[PET-OMat-S (machine-learned potential)] Pd4Ni2Ge2Si in Amm2: volume = 14.0 Å³/atom
[r²SCAN] rubidium calcium fluoride in P4/mbm, no. 127: volume = 17.5 Å³/atom [measured: RbCaF3 (Pm-3m): volume 17.56 Å³/atom (diffraction)]
[PET-OMat-S (machine-learned potential)] hafnium monoboride in Cmcm, no. 63: volume = 13.0 Å³/atom
[GGA-PBEsol] Ta5MoPt10 in Immm, no. 71: volume = 15.6 Å³/atom
[HSE] Sc6As4TeS in C2/m: volume = 20.7 Å³/atom
[r²SCAN] monoclinic germania in P2_1/c, no. 14: volume = 9.2 Å³/atom [measured: GeO2 (P42/mnm): volume 9.26 Å³/atom (diffraction)]
[HSE] Mg6S4TeSe in P1, no. 1: volume = 24.8 Å³/atom
[GGA-PBEsol] CrN in P63/mmc: volume = 7.8 Å³/atom [measured: CrN (Fm-3m): volume 8.92 Å³/atom (diffraction)]
[r²SCAN] Ag2SiSeTe2 in Cmc2_1, no. 36: volume = 28.4 Å³/atom
[MACE-MPA-0 (machine-learned potential)] Sr7CaMg2Zn6 in Fmm2: volume = 31.1 Å³/atom
[HSE] cesium nickel bromide in P6_3/mmc, no. 194: volume = 32.3 Å³/atom [measured: volume 29.66 Å³/atom (100 K, diffraction)]
[DFT-LDA] In2Sb2Te5S in Cm, no. 8: volume = 29.5 Å³/atom